Calculated properties

compound & symmetry & case & functional & result & observed \\
\hline
Y2Co2Al & Immm, orthorhombic & - & r2SCAN+rVV10 & surface energy of the most stable facet and termination 1.06 J/m^2; work function Φ for the most stable facet and termination 3.59 eV & - \\
CoSbSe & P2/m & - & DFT (LDA) & bulk modulus 121 GPa & - \\
pyrochlore Gd2Mn2O7 & - & - & DFT-r2SCAN & shear modulus of elasticity 115 GPa; Young modulus 290 GPa & - \\
Ba3SrHfO6 & R-3c & - & an estimate of Ce³⁺'s light (PBEsol ΔSCF and a learned potential's force constants) & estimated Stokes shift for trivalent cerium 0.26 eV; predicted full width at half maximum of each of the two Ce³⁺ emission sub-bands at 300 K 210 meV & - \\
orthorhombic strontium digermanide & - & - & DFT-r2SCAN & V/N 27.0 Å³ per atom & SrGe2 (P-3m1): volume = 25.11 Å³/atom (diffraction) \\
Cs2Au3Sn & Pmma, orthorhombic & - & DFT-r2SCAN & net magnetic moment μ 0.00 Bohr magnetons per atom & - \\
ZrTaCN & P4/mmm, tetragonal & - & DFT-r2SCAN & net magnetic moment μ 0.00 Bohr magnetons per atom & - \\
La4Se2Br3 & P-3m1, trigonal & - & r2SCAN+rVV10 & work function Φ for the most stable facet and termination 3.90 eV & - \\
Ba(N3)Cl & P21/m & - & r2SCAN+U ΔSCF, scaled to measurement & predicted lowest Ce³⁺ 4f → 5d excitation energy 4.16 eV & - \\
Ga2SiS & I-42d, tetragonal & substitutional chromium impurity at the gallium site & the study of a defect (r2SCAN, against HSE06's band edges) & defect formation energy E_f (EF at midgap, most favorable chemical potentials) 1.87 eV & - \\
PrMo2Si2C & P4/mmm, tetragonal & - & DFT-r2SCAN & mass density 6.86 g/cm³; energy relative to competing phases 0 meV atom⁻¹; density of states at the Fermi level 0.46 per eV per atom & - \\
Ti4In2C & Pnnm, orthorhombic & - & DFT-r2SCAN & net magnetic moment μ 0.00 Bohr magnetons per atom & - \\
Ag2GeSeS2 & Cc, monoclinic & - & DFT-HSE06 & calculated E_gap 1.34 eV & - \\
Y2Mg3In3 & Pmmm & - & r2SCAN+rVV10 & V/N 23.9 Å³ per atom & - \\
sodium tantalum oxide (NaTaO3) & Pnma, orthorhombic & (011) surface plane & DFT-r2SCAN & E_surf 0.32 J/m^2 & - \\
tetradymite (Bi14Te13S8) & - & - & HSE06+D3 & calculated direct gap Eg^dir 0.59 eV; calculated SOC-corrected band gap 0.36 eV; mass density 7.76 g/cm³; energy relative to competing phases 21 meV atom⁻¹ & - \\